DFT (PBE) run on MgO (magnesium monoxide) finished: lattice parameter a = 4.254 Å, density ρ = 3.479 g/cm³, mean nearest-neighbor separation = 2.127 Å; vs experiment: a = 4.216 Å (rocksalt, bulk crystal), density 3570 kg/m³ (323 to 373 K)
r2SCAN meta-GGA run on TiSnPb₂O₆ (P4mm, no. 99) finished: formation enthalpy = -2.1 eV per atom
DFT (PBE) run on SnSe (stannous selenide), atomically thin sheet, both in-plane lattice constants changed by +2.4% finished: ionization energy = 4.7 eV
DFT (PBEsol) run on NiPd₃FeMn₃ (Imm2, no. 44), uniaxial strain ∥ [100]: +1.5% (remark: not the ground state) finished: mean density of states in a window of roughly ±0.2 eV centred on E_F = 0.826 states/eV per atom, electron spin polarization in an energy window around E_F = -62.19 %, maximum atom-resolved spin moment = 3.671 Bohr magnetons, strain energy = 0.750 meV per atom, σ_uniaxial (tensile > 0) = 1.419 GPa
PBE+D3(BJ) run on Al₂Ga₂InSb₅ (Imm2, no. 44), +2% biaxial strain parallel to (100) finished: volume = 31 A^3/atom
HSE06@PBE run on cubic PbZrO3 (Pm-3m), at 8 GPa finished: computed smallest valence-to-conduction band gap at the same k-point = 3.495 eV
GFN1-xTB (tight binding) run on GeSi₇C₈ (P3m1, no. 156), uniaxial strain ∥ [0001]: -1.5% finished: volume = 11 A^3/atom
MACE-MPA-0+D3(BJ) (machine-learned potential) run on Ga2Al5As7 (C2), C2 order with 43% unlike pairs finished: volume = 23 A^3/atom
DFT (PBE) run on NaFeO₂ (sodium ferrite) (C2/m, no. 12), biaxially strained by +2.4% in the (100) plane, cell otherwise fixed finished: magnetic moment = 0.0 μ_B/atom; vs experiment: unstrained NaFeO2 (R-3m): saturation moment per atom 1.25 μB (in a saturating field, pulsed-field magnetization to 25 T)
GLLB-SC run on Zn₂MgBe₂O₅ (Cm, no. 8), +3% biaxial strain parallel to (001) finished: m_e* = 0.43 m0
GFN1-xTB (tight binding) run on InP (indium monophosphide), +2% biaxial strain parallel to (001) (remark: without LO-TO splitting) finished: highest-frequency Γ mode without LO–TO splitting = 325 cm^-1; vs experiment: InP (F-43m): highest zone-centre phonon 304 cm⁻¹ (at room temperature, by Raman scattering, on a single crystal)
DFT (PBE) run on PdAuSn8 (C222), +3% biaxial strain in the (100) plane, other dimensions held (remark: doubtful) finished: mean density of states in a window of roughly ±0.2 eV centred on E_F = 0.476 states/eV per atom, strain energy = 15.20 meV per atom